First-principles data

According to LDA, Pt3Ge (C2/m) (at p = 12 GPa) has a calculated energy gap of 0.00 eV.

At the GFN1-xTB (tight binding) level, Ge3Si7 (Imm2) (at 6 GPa) shows a calculated energy gap of 0.18 eV. In experiments on Si0.7Ge0.3 (alloy, amorphous), the optical gap is 1.55 eV (film, hydrogenated (a-Si1-xGex:H), glow discharge).

According to PBE, nickel selenide (P63mc) has a volume per atom of 19.0 Å³/atom. In the lab, NiSe (P63/mmc) shows a volume of 15.55 Å³/atom (diffraction).

At the PBEsol level, Mg4Ni3 (C2/m) (under biaxial strain of -3% in the (001) plane) shows a distance from nickel to the furthest atom in its first coordination sphere of 2.723 Å and an out-of-plane strain ε_⊥ for the (001) orientation of 4.089 %.

At the HSE06@PBE level, MoSSe (P3m1) (+1% biaxial (0001) strain at constant perpendicular cell length) shows a calculated energy gap of 0.71 eV. In the lab, MoSSe (P3m1) shows an optical gap of 1.78 eV (film, 1 layer, 0 K, photoluminescence of the neutral exciton).

According to GFN1-xTB (tight binding), InGaPAs (R3m) (under biaxial strain of +1.2% in the (0001) plane) has a volume per atom of 24.8 Å³/atom.

According to PBE, a 2D form of Bi2SeTe2 (uniaxial strain of -1% in the sheet plane, transverse to the shortest primitive vector) (remark: doubtful) has a CBM depth below vacuum of 4.86 eV.

At the HSE06@PBE level, HZO (R-3m) shows a calculated energy gap of 5.53 eV.

At the PBEsol level, WFeCu2Sb2 (P4mm) (under uniaxial strain of +4.5% in the [110] direction, other dimensions fixed) shows a calculated energy gap of 0.00 eV.

At the PBE level, rock salt lead sulfide ([001], [110] shear strain component = +2.4%) shows a mean nearest-neighbour (NN) spacing of 3.004 Å, a minimum distance from Pb to its nearest neighbors of 3.004 Å and a distance from lead to the furthest atom in its first coordination sphere of 3.005 Å.

According to LDA, a 2D form of VPBr (remark: doubtful: the smearing may have much effect on the result) has a maximum atom-resolved spin moment of 0.000 μ_B.

According to PBE, TiVGe2Si2 (F222) (constrained to the TiTaGe2Si2 lattice) has a DOS near E_F (about ±0.2 eV) of 0.399 states/eV per atom.

At the PBEsol level, CdZnTe2 (R3m) ([1-100], [0001] shear strain component = +1.2%) shows a mean nearest-neighbour (NN) spacing of 2.678 Å, a minimum distance from Te to its nearest neighbors of 2.630 Å and a distance from tellurium to the furthest atom in its first coordination sphere of 2.800 Å.

At the PBE level, Nb3HfO8 (C222) (remark: doubtful: it includes the strain energy of another functional's geometry) shows a heat of formation of -2.66 eV atom⁻¹.

At the GW (G0W0 from PBE) level, layered α-lithium aluminate shows a calculated minimum vertical band gap of 9.820 eV.

According to WC, HfZr3Se8 (C2/m) has a calculated energy gap of 0.27 eV.

According to PBE, La5YO9 (P3m1) (under biaxial strain of +1.2% in the (0001) plane) has a strain energy per atom of 3.110 meV atom⁻¹ and a mean biaxial stress (tension positive) of 2.623 GPa.

According to PBEsol, VSn3S8 (P2/m) (-0.8% uniaxial strain along [010]) has a net magnetic moment μ of 0.06 μ_B/atom.

At the PBEsol level, Mg3CdHgSSe4 (Pm) (-1.2% biaxial strain in the (001) plane) shows an electron band mass of 0.11 mₑ.

According to PBEsol, Li2TaNbO6 (Amm2) (at p = 20 GPa) (remark: without LO-TO splitting) has a highest-frequency Γ mode without LO–TO splitting of 995 1/cm.

At the vdW-DF-C09 level, TiV2NbO8 (C2/m) shows a volume per atom of 10.4 Å³/atom.

At the MS2 level, Zr2Al (I4/mcm) shows a calculated energy gap of 0.00 eV. In experiments on Zr2Al (phase not stated), the band gap is 0 eV (metallic, no gap).

At the r2SCAN+D3(BJ) level, a 2D form of Bi2InSbTe6 shows a calculated energy gap of 0.77 eV.

At the PBE0@PBE level, SnPtS4 (C2/m) (under biaxial strain of -1% in the (100) plane) shows a calculated minimum vertical band gap of 2.668 eV.